Formula  Space group  Functional  Volume [Å³/atom]  lab value
AlCu intermetallic  R-3m  PBEsol  13.3  AlCu (C2/m): volume = 14.03 Å³/atom (diffraction)